Computed values

Compound & Space group & System & Method & Remark & Result & measured \\
\hline
CdMgSSe & Pmm2 & - & r²SCAN & - & ΔH$_f$ -1.2 eV atom⁻¹ & - \\
SrPb$_2$Zr$_3$O$_9$ & #38 & - & MACE-MPA-0 (machine-learned potential) & - & average volume per atom 15 Å³ per atom & - \\
TiIrO$_4$ & #65 & -1% uniaxial deformation along [001] & PBEsol & - & cell parameter a 6.420 Å; cell parameter along the b axis 6.470 Å; cell parameter along the c axis 3.027 Å; ρ 8.032 g/cc; avg. NN distance r$_{NN}$ 1.964 Å; minimum first-shell coordination distance d$_{min}$ of Ti 1.959 Å & - \\
ZrSn3S8 & R-3m & - & PW91 & - & average volume per atom 25 Å³ per atom & - \\
NbN (niobium mononitride) & #186 & - & PET-MAD-S 1.6 (machine-learned potential) & - & average volume per atom 13 Å³ per atom & NbN (Fm-3m): volume = 10.47 Å³/atom (diffraction) \\
AgSn$_3$ & #221 & +1.5% shear, axes [001] and [110] & PBE & doubtful & electronic density of states near the Fermi level (within about 0.2 eV) 0.387 states/eV per atom; total energy per atom referenced to zero strain 0.243 meV atom⁻¹ & - \\
Pb$_2$SSe & #166 & (11$\bar{2}$0)-plane biaxial strain: +3% & PBEsol & without LO-TO splitting & highest optical phonon frequency at Γ 186 cm⁻¹ & - \\
Ga2PSb & P4/mmm & - & PET-OMat-S (machine-learned potential) & - & average volume per atom 21 Å³ per atom & - \\
LiScF$_4$ (lithium scandium tetrafluoride) & #166 & - & r²SCAN & - & ΔH$_f$ -3.8 eV atom⁻¹ & - \\
Ga2AlAs3 & Cm & -1% uniaxial strain along [100] & HSE06@PBE & - & theoretical E$_g$^dir 1.148 eV & - \\
tausonite (STO) & - & -3% uniaxial deformation along [111] & GW (G₀W₀@PBE) & - & theoretical energy band gap 3.2 eV & unstrained SrTiO3 (Pm-3m): band gap = 3.2 eV (298 K) \\
Zn4SSeTe2 & R3m & - & PET-OMAD-S (machine-learned potential) & - & Voigt–Reuss–Hill shear modulus 26.65 GPa; E$_{Hill}$ 68.98 GPa; elastic modulus C$_{11}$ 95.32 GPa; elastic modulus C$_{12}$ 36.68 GPa; elastic modulus C$_{13}$ 32.28 GPa; elastic modulus C$_{33}$ 110.6 GPa & - \\
AuIn & P4/mmm & - & PW91 & doubtful & average Fermi velocity 10.41 10⁵ m/s & - \\
VN (vanadium mononitride) & #216 & - & PW91 & - & average volume per atom 11 Å³ per atom & VN (Fm-3m): volume = 8.77 Å³/atom (diffraction) \\
GeFe$_2$O$_4$ & #227 & FM ordering & PBE & - & net spin moment 1.1 μB/atom & - \\
La$_4$Al$_3$FeO$_{12}$ & #229 & (001)-plane biaxial strain: -1.2% & SevenNet-0 (machine-learned potential) & - & total energy per atom referenced to zero strain 3.339 meV atom⁻¹; average of the two in-plane principal stresses (tension taken as positive) -3.966 GPa & - \\
GeSiC$_2$ & #187 & (0001)-plane biaxial strain: +0.75% & PBEsol+D3(BJ) & - & theoretical E$_g$^dir 1.356 eV & - \\
ScCu2InO4 & C2/m & - & SevenNet-0+D3(BJ) (machine-learned potential) & - & Voigt–Reuss–Hill shear modulus 29.91 GPa; E$_{Hill}$ 83.41 GPa; Poisson's ratio (Hill) 0.394; longitudinal wave velocity of the polycrystalline aggregate 5.606 km/s; transverse elastic wave velocity in the polycrystal 2.342 km/s; Debye temperature derived from elastic moduli 332.4 K & - \\
ilmenite-type magnesium metastannate & #148 & - & rigid-ion Morse (force field) & - & bulk modulus B$_0$ 150 GPa & - \\
Ti2N2O & Cmc21 & - & PBEsol & - & ρ 2.849 g/cc; avg. NN distance r$_{NN}$ 1.845 Å; cell parameter a 10.03 Å; cell parameter along the b axis 5.983 Å; cell parameter along the c axis 5.427 Å; average of the 4 shortest interatomic distances from the Ti site 1.881 Å & - \\
Ti$_3$WSi$_8$ & #38 & - & r²SCAN & - & average volume per atom 14 Å³ per atom & - \\
WMo3Te8 & Imm2 & -1% uniaxial strain along [100] & PBE & doubtful & electron effective mass 0.48 m_0 & - \\
NbCd$_3$ & #221 & - & PBE & - & electronic density of states near the Fermi level (within about 0.2 eV) 0.448 states/eV per atom; average Fermi velocity 4.593 10⁵ m/s; Voigt–Reuss–Hill shear modulus 47.85 GPa; E$_{Hill}$ 122.9 GPa; elastic modulus C$_{11}$ 138.4 GPa; elastic modulus C$_{12}$ 73.32 GPa & - \\
beta-Mn2V2O7 & C2/m & +3% uniaxial strain along [100], other dimensions held & PBE & - & net spin moment 0.9 μB/atom & - \\